Computed values

| Formula | Symmetry | System | Functional | Remark | Result | measured |
|---|---|---|---|---|---|---|
| RbOs2O6 β-pyrochlore | - | +1.5% uniaxial strain along [001] | PBEsol | - | average DOS within approximately ±0.4 eV of the Fermi level 0.620 states/eV per atom; strain energy per atom 1.657 meV atom⁻¹; axial stress under uniaxial loading (tensile positive) 2.635 GPa | - |
| Ga3P2N | Cmc21 | - | PBEsol | - | electron effective mass m* 0.35 m_e | - |
| Pt5SnPb | P4/mmm | - | r2SCAN | doubtful: it includes the strain energy of another functional's geometry | enthalpy of formation -0.2 eV per atom | - |
| Zr2InSi | P63/mmc | - | MACE-MPA-0 (machine-learned potential) | - | cell volume per atom 22 Å³ per atom | - |
| gallium(III) arsenide | - | +1.5% biaxial strain in the (110) plane | r2SCAN+D3(BJ) | - | strain energy per atom 5.118 meV atom⁻¹; direction-averaged in-plane stress σ_ip (positive for tension) 2.412 GPa | - |
| VTe2 | - | sheet, on the lattice of MoTe2 | CHGNet 0.3.0 (machine-learned potential) | - | softest optical mode frequency at q = 0 (negative if unstable) 62.97 1/cm | - |
| YGdO3 | P3m1 | +2% uniaxial strain along [1-100] | PBE | - | total magnetic moment per atom 1.4 μB/atom | - |
| zinc(II) oxide | - | -0.75% biaxial strain in the (0001) plane | GLLB-SC | - | theoretical bandgap energy 2.2 eV | unstrained ZnO (P63mc): band gap 3.37 eV (300 K) |
| GaB3N2P2 | P3m1 | - | PET-OMat-S (machine-learned potential) | - | enthalpy of formation -0.3 eV per atom | - |
| CaSrSn2O6 | P4/mmm | at 8 GPa | PBEsol | - | electron effective mass m* 0.24 m_e | - |
| SnSSe | P-3m1 | - | GW (G0W0 from PBE) | - | theoretical min. direct gap 1.663 eV | - |
| tin(IV) sulfide | I-42d | - | PBE+D3(BJ) | - | theoretical min. direct gap 1.601 eV | SnS2 (CdI2 type (C6), P-3m1): smallest direct gap 2.88 eV (direct transition, optical absorption) |
| Fe4Co3Ni | P4/mmm | P4/mmm order with 33% unlike pairs | r2SCAN | - | theoretical bandgap energy 0.0 eV | - |
| Co5Ni3Si2Ge2 | Pmm2 | - | PET-OMat-S (machine-learned potential) | - | enthalpy of formation -0.3 eV per atom | - |
| K3CrF7 | P4/mbm | - | r2SCAN | - | largest on-site spin moment 1.950 μ_B | - |
| STO | Amm2 | - | GLLB-SC | - | electron effective mass m* 0.79 m_e | SrTiO3 (Pm-3m): electron mass 1.5 mₑ (a cyclotron mass, at a low temperature, by quantum oscillations, on electron-doped single crystals) |
| ordered Sn0.5Ge0.5 | P63mc | - | GFN1-xTB (tight binding) | without LO-TO splitting | highest-frequency Γ mode without LO–TO splitting 236 1/cm | - |
| In3GaAl3Sb7 | R3m | - | PBEsol | - | enthalpy of formation -0.1 eV per atom | - |
| AlSb | Pmmn | +1.6% biaxial strain in the (100) plane, other dimensions held | PBEsol | - | theoretical bandgap energy 0.0 eV | unstrained AlSb (F-43m): band gap 1.62 eV (300 K) |
| CoPtB | Ima2 | on the lattice of CoNiB | PBEsol | - | average DOS within approximately ±0.2 eV of the Fermi level 0.665 states/eV per atom | - |
| RbK2MnF7 | P4/mbm | - | r2SCAN | - | total magnetic moment per atom 0.3 μB/atom | - |
| CdSiN2 | R3m | at 16 GPa | PBE | - | cell volume per atom 11 Å³ per atom | - |
| Si3Sb4 | P63 | - | PBE | - | average DOS within approximately ±0.4 eV of the Fermi level 0.198 states/eV per atom; structural energy difference relative to the P63/m form -24.80 meV atom⁻¹ | - |
| Nb3Co3Ge2Si | P-62m | - | PBEsol | - | enthalpy of formation -0.6 eV per atom | - |
| Sc2LaAlO6 | R3 | at 6 GPa | MACE-MPA-0 (machine-learned potential) | - | cell volume per atom 12 Å³ per atom | - |
| Zr3Mo3GaSn | R3 | at 6 GPa | SevenNet-l3i5 (machine-learned potential) | - | cell volume per atom 18 Å³ per atom | - |
| O3-NaScO2 | - | -1.2% uniaxial strain along [0001] | PET-MAD-S 1.6+D3(BJ) (machine-learned potential) | - | strain energy per atom 0.838 meV atom⁻¹; axial stress under uniaxial loading (tensile positive) -2.006 GPa | - |
| ordered Cd0.8Hg0.2S | Imm2 | +3% biaxial strain in the (001) plane, other dimensions held | PET-MAD-S 1.6+D3(BJ) (machine-learned potential) | without LO-TO splitting | highest-frequency Γ mode without LO–TO splitting 268 1/cm | - |
| Mn3Ge5As6 | I-4 | - | PBE | - | total magnetic moment per atom 0.0 μB/atom | - |
| Pb2ZrNbO6 | R3m | - | TPSS | - | average DOS within approximately ±0.2 eV of the Fermi level 0.372 states/eV per atom | - |
| ScGaSe2Te | R3m | - | LDA | doubtful: the gap is so narrow that the bands may be crossed or inverted | theoretical min. direct gap 1.180 eV | - |
| ordered W0.5Mo0.5O3 | P4/mmm | at 7.5 GPa | MACE-MPA-0 (machine-learned potential) | - | cell volume per atom 14 Å³ per atom | - |